DFT results

Q: What does AM05 give for Al5P3BiSb (space group R3m) (shear strain of +5.4% between the [1-100] and [0001] directions)?
A: The density of states within about 0.2 eV of the Fermi energy is 0.078 states/eV per atom.

Task: estimate the PBEsol result for kesterite CZTSe (space group I-4) (+1% (100) biaxial strain).
Answer: lowest zone-center optical phonon frequency (negative if imaginary) 60.01 cm-1

Task: estimate the LDA result for NiAs-type IrSb (+3.6% [1-100] uniaxial strain).
Answer: lowest zone-center optical phonon frequency (negative if imaginary) 27.50 cm-1

Task: estimate the SevenNet-0 (machine-learned potential) result for MoCu3 (space group P6_3/mmc).
Answer: average volume per atom 13 Å3/atom

Q: What does r2SCANh give for Cu2SiS2Te (space group Imm2) (under 12 GPa pressure)?
A: The calculated bandgap energy is 1.5 eV.

Q: What does r2SCAN+rVV10 give for W2Mo2Se7S (space group P1)?
A: The ΔE_mix vs. Cm WMoSe4 and Cm WMoS4 is 0.088 meV atom⁻¹.

Q: What does r2SCAN give for Zr2IrNi3 (space group R-3m)?
A: The ΔEf is -0.6 eV/atom.

Q: What does M11 give for Hg5ZnS2Te4 (space group P3m1) (lattice fixed to that of Cd5ZnS2Te4)?
A: The calculated minimum direct energy gap is 3.566 eV.

Task: estimate the r2SCAN+D3(BJ)-ATM result for 15R-silicon carbide (under 5 GPa pressure).
Answer: ε∞ (isotropic average) 6.561, orientationally averaged refractive index in the long-wavelength limit 2.561 and birefringence Δn (ne − no) 0.044
In experiments on SiC (15-layer polytype, R3m), the size of the birefringence is 0.0474 (doped, at 584 nm, interference fringes in a prism). In experiments on SiC (15R, R3m) at ambient pressure, the electronic permittivity is 6.52 (in the basal plane, 300 K) and the refractive index is 2.65 (in the basal plane).

Task: estimate the RPA@r2SCAN result for InSn (space group Pm-3m).
Answer: ΔEf 0.1 eV/atom

Q: What does HISS give for MoAl2Cu (space group Pmmm)?
A: The density of states within about 0.2 eV of the Fermi energy is 0.354 states/eV per atom and the mean Fermi velocity ⟨vF⟩ is 7.084 10⁵ m/s.

Q: What does BEEF-vdW give for HfPtNi2 (space group P4/mmm) (lattice fixed to that of HfPtPd2)?
A: The lowest zone-center optical phonon frequency (negative if imaginary) is 74.21 cm-1.